Within DFT-HSE06, a (100) slab of Sc5Bi4Te (I4/m) (9.3 Å film) is found to have an electronic DOS in a window of about ±0.2 eV centered on the Fermi energy of 0.312 states/eV per atom.
GaAl4PAs4 (Cm) was studied in DFT-r2SCAN, where its hole eff. mass (directional harmonic avg.) equals 0.261 m_e.
Within MEAM (force field), CoCu (P4/nmm) is found to have a bulk modulus K of 152 GPa.
Within DFT-PBEsol, a (100) slab of PtCuAl4 (C2/m) (20.2 Å film) is found to have a γ_surf of 1.4 J/m².
Within TM, NaF3 (R-3m) is found to have a calculated largest energy gap near the Fermi level of 2.424 eV and a calculated gap between the highest occupied and lowest unoccupied levels of 2.424 eV.
Within DFT-r2SCAN, bromine substituting for selenium (Br_Se) in a sheet of SnZnSSe (11.1% Br) is found to have an out-of-plane distance between the outermost atoms of 5.975 angstrom, an average nearest-neighbor distance at the 3-coordinate dopant site of 2.999 angstrom and a relative variation of the area per atom of -1.266 %.
Within SevenNet-l3i5 (machine-learned potential), IrGa2 (P-62m) is found to have an elastic modulus C44 of 23.33 GPa, a Voigt-Reuss-Hill Poisson ratio ν_VRH of 0.430, a speed of sound (longitudinal, polycrystalline) of 3.949 km/s, a transverse acoustic velocity v_T in polycrystalline form of 1.385 km/s and a Debye temperature from elastic constants of 189.1 K.
A (010) slab of PdNiTe (Pnma) (7.5 Å film) was studied in PET-OMat-S (machine-learned potential), where its γ_surf equals 0.7 J/m².
Within DFT (LDA), a (10-10) slab of Mg2Ni3P (P63/mmc) (12.7 Å film) is found to have a work function of 3.7 eV.
Nb3B2 (P4/mbm) was studied in DFT-PBEsol, where its electronic DOS in a window of about ±0.2 eV centered on the Fermi energy equals 0.262 states/eV per atom.
Within DFT-HSE06, the (11-20) surface of CaLaRh4In2 (P-6m2) (6.8 Å film) is found to have a work function of 3.5 eV.
A sheet of PdSeO3 (C2/m) (2 layers) was studied in DFT-HSE06, where its calculated E_g equals 2.2 eV. Measurements on PdSeO3 (P21/m) find an optical gap of 2.71 eV (nanostructure, 2 layers, UV-vis absorption).
Within DFT-HSE06, zirconium substituting for zinc (Zr_Zn) in Cu2ZnSiS4 (Pmn21) (1 in 4) is found to have a cell length a of 7.488 angstrom, a unit-cell edge length b of 6.488 angstrom, a unit cell dimension c of 6.135 angstrom, an average nearest-neighbor distance at the 4-coordinate dopant site of 2.503 angstrom and a volumetric strain based on volume per atom of 1.660 %.
Fe2Pd3Ni3 (Pmmm) was studied in DFT-r2SCAN, where its cell length a equals 3.659 angstrom, its unit-cell edge length b equals 3.742 angstrom and its unit cell dimension c equals 7.416 angstrom.
monoclinic RhBi2 was studied in r²SCAN+SOC, where its calculated E_g equals 0.0 eV. When RhBi2 (phase not stated) is measured, the band gap is 0 eV (a metal, no gap).
A (100) slab of Ba2YO3F (P4/nmm) (6.5 Å film) was studied in DFT-HSE06, where its mean nearest-neighbour distance equals 2.323 angstrom, its slab thickness between the outermost nuclei equals 4.458 angstrom and its minimum nearest-neighbour distance equals 2.122 angstrom.
Mg3SiTe (Pm-3m) was studied in HSE06@PBE, where its calculated E_g equals 1.0 eV.
Within DFT-HSE06, S substituting for O in Sr2Ti2AsSbOF2 (I4mm) (1 in 4) (remark: doubtful: the cell isn't fully relaxed) is found to have a ΔE_sub of 2.9 eV.
Within HSE12s, a (110) slab of TaNbVW (about 11 Å thick) is found to have a work function of 4.8 eV.
Within r²SCAN+D3(BJ), the (010) surface of Cs3NaTe4 (Immm) (6.5 Å film) (remark: doubtful: it includes the strain energy of another functional's geometry) is found to have a γ_surf of 0.3 J/m².
As substituting for Si in Ba2Pt5Si (I4mm) (1 in 4) was studied in DFT-HSE06, where its electronic DOS in a window of about ±0.4 eV centered on the Fermi energy equals 0.237 states/eV per atom.
A (100) slab of YScIn2N4 (I-4m2) (4.7 Å film) was studied in N12-SX, where its valence band maximum below the vacuum level equals 4.1 eV.
MgMo2Si2 (P4/mbm) was studied in DFT-PBEsol, where its elastic modulus C33 equals 349.2 GPa, its elastic modulus C44 equals 124.6 GPa, its Voigt-Reuss-Hill Poisson ratio ν_VRH equals 0.241, its speed of sound (longitudinal, polycrystalline) equals 7.307 km/s, its transverse acoustic velocity v_T in polycrystalline form equals 4.266 km/s and its Debye temperature from elastic constants equals 579.3 K.
Na3CoO2 (P42/mnm) was studied in DFT-HSE06, where its enthalpy of formation equals -1.3 eV per atom.